Q: What does r²SCAN+rVV10 give for Ca2CdSb2 [Cmc21]?
A: The cell volume per atom is 29 Å^3/atom.
As measured, Ca2CdSb2 (Pnma) has a volume of 29.25 Å³/atom (120 K, diffraction).

Task: estimate the r²SCAN+rVV10 result for H2O2V [P-3m1].
Answer: D_calc 3.51 g/cm^3, signed distance to the hull of all other phases (positive above) 140 meV per atom and crystal binding energy relative to isolated atoms 4.61 eV per atom

Task: estimate the r²SCAN+rVV10 result for Br2Cr [C2/m].
Answer: highest magnetic moment on any atom 3.52 Bohr magnetons, saturation magnetization 0.00 T and energetic preference for ferromagnetism over the lowest-lying alternative ordering -18 meV per magnetic atom

Task: estimate the r²SCAN result for O4Os [C2/c].
Answer: D_calc 5.23 g/cm^3, signed distance to the hull of all other phases (positive above) -174 meV per atom and crystal binding energy relative to isolated atoms 4.92 eV per atom
Experiment gives O4Os (C2/c) a density of 4.91 g/cm³ (295 K).

Q: What does r²SCAN give for CrNaO2 [I-4]?
A: The calculated band gap Eg is 0.7 eV.

Q: What does HSEsol give for CsSn2Cl5 [I4/mcm]?
A: The formation energy is -1.4 eV per atom.

Q: What does PBE give for Ru2Sm [R-3m]?
A: The cell volume per atom is 18 Å^3/atom.
As measured, Ru2Sm (Fd-3m) has a volume of 18.03 Å³/atom (diffraction).

Task: estimate the r²SCAN result for Na2Cu2IrO6 [C2/m].
Answer: calculated band gap Eg 0.3 eV